Calculated properties

| Crystal | Symmetry | Case | Functional | Remark | Calculated VBM–CBM gap [eV] | experimental value |
|---|---|---|---|---|---|---|
| BePb2Zn2Te5 | R3m | - | HISS | - | 0.59 | - |
| ordered Zr0.25Ti0.75C | Cmmm, No. 65 | - | HSE | - | 0.00 | - |
| Ba2ZrGeO6 | Fm-3m | on the lattice of Ba2ZrSnO6 | HSE | - | 4.51 | - |
| SbSe2S3F | P1 | on the lattice of AsSe2S3F | rVV10 | - | 0.46 | - |
| SrPd2Sn2 | I4/mmm, No. 139 | - | DFT-LDA | - | 0.00 | - |
| tellurium dioxide | P42/mbc, No. 135 | - | DFT-LDA | - | 3.41 | TeO2 (α, P41212): optical gap 3.75 eV |
| ordered Ga0.8Al0.2Sb | I-4m2, No. 119 | - | optB88-vdW | - | 0.00 | Ga0.8Al0.2Sb (alloy, F-43m): band gap 0.94 eV (300 K, cast ingot, p-type 8.6e17 to 2.8e18 cm-3, optical) |
| ordered FrNaTe0.75Se0.25 | I4mm, No. 107 | - | HISS | - | 2.72 | - |
| CaMg3O4 | Cmmm, No. 65 | - | DD-r²SCANH | - | 7.58 | - |
| SrCaSn3O8 | Cm, No. 8 | - | B3LYP | - | 4.30 | - |
| LiNbO3-type zinc metagermanate | R3c, No. 161 | -2% uniaxial strain parallel to [11-20] | r²SCAN | - | 2.48 | - |
| ordered SrSe0.25S0.5Te0.25 | Pmmm, No. 47 | keeping the Ba4SeS2Te lattice | HSE | doubtful: two programs disagree under PBEsol | 3.16 | - |
| ordered Mg0.375Zn0.625S0.625Se0.375 | P3m1, No. 156 | - | HSE | - | 2.64 | - |
| Ti2Pd2Zn2InAl | P-4m2 | - | DFT-LDA | - | 0.00 | - |
| Cu2TeF6 | P-31m, No. 162 | - | HSE | - | 2.36 | - |
| tetragonal silicon disulfide | I-42d, No. 122 | (100) in-plane biaxial strain of -1.6% | sX-LDA | - | 3.61 | - |
| Mg3ZnO4 | P-6m2 | - | DFT-LDA | - | 2.50 | - |
| TaMoSi2As2 | P4mm | - | r²SCAN+SOC | - | 0.00 | - |
| TlIn3H4S4 | P1, No. 1 | - | HSE06+D3(BJ) | - | 2.21 | - |
| 1:2 ordered perovskite barium calcium tantalate | - | - | HSE | - | 4.82 | - |
| stannane | C2/c, No. 15 | pressure: 1 GPa | DD-RSH-CAM | - | 7.17 | - |
| GaAl2N3 | I-4m2, No. 119 | +1.6% uniaxial strain parallel to [100] | B3LYP | - | 4.99 | GaAl2N3 (alloy, P63mc): band gap 4.87 eV (film, optical transmittance and reflectance) |
| ordered HgBe2S1.5Se1.5 | P3m1, No. 156 | - | GGA-PBEsol | - | 1.00 | - |
| CaSiSeO6 | P312 | on the lattice of CaGeSeO6 | HSE | - | 4.72 | - |